RbLaIn2Cl6 (space group R3) by HSE06 -> V/N 37.9 Å^3/atom
Al<sub>3</sub>PSb<sub>2</sub> (space group I-4m2, tetragonal), +1% biaxial strain in the (110) plane by r2SCAN -> V/N 26.5 Å^3/atom
trigonal ZrGeS₃Te (space group #156) by r²SCAN+rVV10 -> V/N 23.2 Å^3/atom
FeCaOS (space group P2<sub>1</sub>, monoclinic), -2.4% biaxial strain in the (100) plane by r2SCAN -> V/N 17.0 Å^3/atom [observed: unstrained FeCaOS (P63mc): volume = 17.29 Å³/atom (293 K, diffraction)]
Ir<sub>3</sub>CoSb<sub>4</sub>Te<sub>4</sub> (space group R3, rhombohedral), +2.4% biaxial strain in the (0001) plane by PBEsol -> V/N 22.0 Å^3/atom
Ni<sub>2</sub>TaSi<sub>2</sub> (space group I4/mmm, tetragonal) by r2SCAN -> V/N 12.6 Å^3/atom
SrAlZn2Ga (space group Imm2) by SOGGA11 -> V/N 22.3 Å^3/atom
NaK<sub>2</sub>I<sub>3</sub> (space group Immm, orthorhombic) by vdW-DF -> V/N 42.4 Å^3/atom